formula, space group, case, method, theoretical electronic band gap [eV], lab value
post-perovskite Ga2O3, -, -, DFT-r2SCAN, 2.15, "Ga2O3 (β, C2/m): band gap = 4.6 eV"
Sn3PbS2Se2, -, freestanding sheet, PBE0@PBE, 2.27, -
kesterite-type Cu2ZnSnS4, -, -, DFT-PBE, 0.21, -
monoclinic Ba2BiTaO6, -, -, HSE06@PBE, 3.68, "Ba2BiTaO6 (R-3): band gap = 3.2 eV (film, 40 nm, optical absorption)"
rhombohedral Sb, R-3m, +2.25% biaxial strain in the (0001) plane, DFT-PBEsol, 0.00, unstrained Sb (amorphous): band gap = 0.1 eV
PtPd2NiSi4, Pm, (001) in-plane biaxial strain of +1.5%, DFT-r2SCAN, 0.00, -
beta-P4S5, -, under +1.8% shear between [100] and [010], PBEsol+D3(BJ), 2.16, -
wurtzite CdS, P63mc, -, GW (G0W0@PBE), 2.23, "band gap = 2.42 eV (wurtzite, at Γ)"
La2WO6, I-42m, -, AM05, 4.06, -
rock-salt RbBr, -, -, GW (G0W0@PBE), 6.69, band gap = 7.4 eV (rocksalt)
MgZn3S4, Pmc21, -, DFT-PBEsol, 2.34, "Zn0.75Mg0.25S (alloy, P63mc): band gap = 3.95 eV (film, 300 K, optical transmission)"
Hf3ZrSe8, P2/m, -, HSE06@PBE, 0.92, -